## hexagonal RhIr (P-6m2)
r2SCAN meta-GGA results
remark: without LO-TO splitting
ω_max(Γ): 223 cm-1

## tetragonal ScGaSrS4 (P4/nbm)
DFT (PBEsol) results
static relative permittivity: 11.0

## tetragonal ordered HgSn0.5Ge0.5P2 (I-4)
HSE06 hybrid DFT results
conduction-band effective mass: 0.05 m_e

## CaZnOSe (P63mc), on the lattice of CaZnOS
HSE06 hybrid DFT results
theoretical band gap: 3.46 eV

## cubic AlNb (Fd-3m)
DFT (PBEsol) results
lowest Γ-point phonon frequency excluding acoustic modes (imaginary reported as negative): 194.3 cm-1

## trigonal VSnAsO6 (P312)
r2SCAN meta-GGA results
remark: not the ground state; without LO-TO splitting
ω_max(Γ): 705 cm-1

## cubic Cu4RuHf (F-43m)
DFT (PBEsol) results
bulk resistivity at room temperature: 66.4 μΩ·cm

## SrGa4O7 (C2/c), +1.5% uniaxial strain along [010]
r2SCAN meta-GGA results
volume per atom: 14.3 Å³ per atom
expt.: unstrained SrGa4O7 (C2/c): volume 14.11 Å³/atom (diffraction)

## rhombohedral Zn3Be2SSe4 (R3m)
M06-SX results
theoretical minimum direct energy gap: 3.264 eV

## cubic TaAg3Te4 (P-43m)
PET-OMat-S (machine-learned potential) results
remark: without LO-TO splitting
ω_max(Γ): 192 cm-1

## tetragonal Cs2SeF2Cl4 (I4/mmm), +0.75% uniaxial strain along [110]
SG4 results
theoretical minimum direct energy gap: 2.905 eV

## monoclinic ordered Al1.5Ga0.5S2Se (Cm), on the lattice of Al3InS4Se2
HSE06 hybrid DFT results
average distance from each atom to its closest neighbor: 2.311 Å
mean distance between the gallium site and the 4 closest atoms: 2.373 Å

## rutile SnO2 (P42/mnm)
DFT (PBEsol) results
lowest Γ-point phonon frequency excluding acoustic modes (imaginary reported as negative): 102.7 cm-1
lattice thermal conductivity at 300 K, averaged over x, y and z: 37.15 W/(m K)
lattice thermal conductivity κ⊥ (normal to c) at 300 K: 30.95 W/(m K)
c-axis phonon thermal conductivity κph at T = 300 K: 49.53 W/(m K)
orientation-averaged phonon thermal conductivity at 300 K for isotopically pure material: 39.14 W/(m K)
expt.: thermal conductivity 30.3 W/(m K) (ceramic, 311 K, 98% SnO2, bulk density 6.62 g/cm3), thermal conductivity 55 W/(m K) (rutile, in the basal plane), thermal conductivity 51.4 W/(m K) (tetragonal, single crystal, along c, 298 K, laser flash)

## tetragonal NiRhHf2 (P4/mmm)
PET-OMat-S (machine-learned potential) results
Hill-averaged shear modulus GH: 20.95 GPa
Young's modulus E in the Hill approximation: 60.21 GPa
elastic tensor component C11: 163.1 GPa
elastic tensor component C12: 159.7 GPa
elastic tensor component C13: 145.9 GPa
elastic tensor component C33: 208.1 GPa

## Ti2IrGe5 (C222)
r2SCAN meta-GGA results
formation enthalpy: -0.25 eV per atom

## monoclinic SnCdCu2SeSTe2 (Cm)
HSE06 hybrid DFT results
energy of mixing ΔE_mix (reference states: Cu2CdSnSe2Te2 and Cu2CdSnS2Te2, both in space group Fmm2): -1.555 meV per atom

## monoclinic Al2InP2As (Cm)
MS-B86bl results
volume per atom: 23.3 Å³ per atom

## trigonal PtSnS4 (P-3m1)
PET-OMat-S+D3(BJ) (machine-learned potential) results
volume per atom: 19.8 Å³ per atom

## orthorhombic SrO3 (Aea2), at 5 GPa
DD-PBE0 results
theoretical minimum direct energy gap: 6.445 eV

## tetragonal ZnRu2V (P4/mmm), -1.5% uniaxial strain along [110]
HSE06 hybrid DFT results
theoretical band gap: 0.00 eV

## β-Ga2O3 (C2/m), +3% biaxial strain in the (010) plane
DFT (PBEsol) results
theoretical minimum direct energy gap: 1.948 eV
expt.: unstrained Ga2O3 (β, C2/m): smallest direct gap 4.9 eV (ARPES)

## orthorhombic ordered In0.75Al0.25As (Amm2), on the lattice of In3AlP4
r2SCAN meta-GGA results
average distance from each atom to its closest neighbor: 2.466 Å
mean distance between the arsenic site and the 4 closest atoms: 2.512 Å

## monoclinic ordered InP0.6As0.4 (C2)
DFT (PBEsol) results
theoretical minimum direct energy gap: 0.175 eV
expt.: InP0.6As0.4 (alloy, F-43m): band gap 0.93 eV (film, 4 K, photoluminescence)

## tetragonal AgRh2Sc (P4/mmm)
BEEF-vdW results
elastic Debye temperature θD: 322.4 K

## monoclinic BiTl2YS4 (P2/m)
DFT (PBEsol) results
formation enthalpy: -0.98 eV per atom

## orthorhombic B4PAsSb2 (Pmm2)
PET-OMat-S (machine-learned potential) results
Hill-averaged shear modulus GH: 95.69 GPa
Young's modulus E in the Hill approximation: 225.1 GPa
Poisson's ratio νH in the Hill approximation: 0.176
HV (empirical estimate): 14.45 GPa
polycrystalline longitudinal sound velocity: 6.801 km s⁻¹
polycrystalline transverse sound velocity: 4.264 km s⁻¹

## monoclinic Al2Ga3InSb6 (Cm)
r2SCAN meta-GGA results
conduction-band effective mass: 0.04 m_e

## K2BaMo2O8 (R-3m), -1% uniaxial strain along [1-100]
r2SCAN+D3(BJ)-ATM results
one-third of the trace of the high-frequency dielectric tensor: 2.948
zero-frequency electronic refractive index (directional average): 1.717

## Ru3PtAl4 (Pmmm)
DFT (PBEsol) results
bulk resistivity at room temperature: 10.1 μΩ·cm

## monoclinic ordered Hf0.5Zr0.5S2 (C2/c)
rev-vdW-DF2 results
formation enthalpy: -1.81 eV per atom

## tetragonal scheelite bismuth vanadate, +2% uniaxial strain along [001], other dimensions held
GW (G0W0 from r2SCAN) results
theoretical band gap: 3.54 eV

## cubic AlZnAgSc (F-43m)
DFT-LDA results
formation enthalpy: -0.39 eV per atom